Calculated properties

## CdNaCsS2 [I-4m2]
DSH results
computed bandgap: 3.48 eV

## Zr2Ta2Au [I4/mmm]
LDA results
electronic density of states near the Fermi level (within about 0.2 eV): 0.940 states/eV per atom

## 1T-PtS2
rev-vdW-DF2 results
remark: without LO-TO splitting
highest optical phonon frequency at Γ: 333 cm^-1
experiment: PtS2 (P-3m1): highest zone-centre phonon = 343 cm⁻¹ (film, Raman)

## ZnSc2Ta3 [P4/mmm]
LDA results
volume: 17.6 Å3/atom

## Al3Ga4Sb7 [R3m]
r²SCAN results
remark: without LO-TO splitting
highest optical phonon frequency at Γ: 330 cm^-1

## ZrWSeTe3 [P3m1]
rev-vdW-DF2 results
remark: doubtful: it includes the strain energy of another functional's geometry
E_f: -0.47 eV/atom

## HgCdSTe [Pmm2], (001) in-plane biaxial strain of +1.6%
WC results
volume: 30.2 Å3/atom

## CoTiGe [P-62m]
LDA results
remark: doubtful: the average over energy may be far from the value at the Fermi level itself, and can even change the other way
electronic density of states near the Fermi level (within about 0.2 eV): 0.819 states/eV per atom

## GaOCl [P21/m]
HSE06+D3 results
remark: doubtful: it relaxed to a cell whose proportions differ from the given one's by over 8%
computed minimum direct band gap: 3.948 eV

## Mn3CrTa2 [R-3m]
r²SCAN results
remark: doubtful
elastic stiffness c13: 81.88 GPa
elastic stiffness c33: 319.5 GPa
elastic stiffness c44: 106.0 GPa
largest on-site spin moment: 2.335 μB
Poisson's ratio (Voigt–Reuss–Hill average): 0.202
longitudinal wave velocity of the polycrystalline aggregate: 5.284 km/s

## L12 TiIr3 [Pm-3m], at 5 GPa
HSE06 results
electronic density of states near the Fermi level (within about 0.2 eV): 0.477 states/eV per atom
Fermi-surface average of v_F: 5.853 10⁵ m/s

## PtFrH2 [Cmcm]
r²SCAN results
remark: doubtful: the cell may not be fully relaxed; without LO-TO splitting
highest optical phonon frequency at Γ: 1648 cm^-1

## CdBaSe2O6 [R-3]
GGA-PBEsol results
remark: without LO-TO splitting
highest optical phonon frequency at Γ: 769 cm^-1

## NbRu5Si4 [P4/mmm]
r2SCAN+rVV10 results
electronic density of states near the Fermi level (within about 0.2 eV): 0.351 states/eV per atom

## AlGaCu2Te4 [I-4]
MS-B86bl results
computed bandgap: 0.73 eV
experiment: AlGaCu2Te4 (alloy, I-42d): band gap = 1.65 eV (film, optical absorption)

## In4AuNiCa2 [Amm2]
LDA results
remark: doubtful: it includes the strain energy of another functional's geometry
E_f: -0.49 eV/atom

## Ag3Pt [Pm-3m]
EAM (force field) results
remark: without LO-TO splitting
highest optical phonon frequency at Γ: 193 cm^-1

## LaSr2SbO6 [C2/m]
GGA-PBEsol results
aggregate shear-wave velocity V_S: 2.655 km/s
θ_D from the mean sound velocity: 360.3 K

## PdSrSb [P63/mmc]
r²SCAN results
ρλ product along [001]: 56.43 10⁻¹⁶ Ω m²

## ScCu4Cd [F-43m], +2.4% biaxial strain in the (110) plane
LDA results
volume: 14.0 Å3/atom

## FeMnB2 [Amm2], (001) in-plane biaxial strain of +3%
MACE-MPA-0 (machine-learned potential) results
E_strain: 16.96 meV per atom
average in-plane stress (σ_xx + σ_yy)/2 (tensile > 0): 10.86 GPa

## K4ZnSb2 [R-3m], -1% biaxial strain in the (10-10) plane
HSE06 results
volume: 42.9 Å3/atom

## Ga4Pt2CaSr [Amm2]
HSE06 results
computed bandgap: 0.00 eV

## Ga4TeS3H4 [P1]
rVV10 results
bulk modulus K: 17 GPa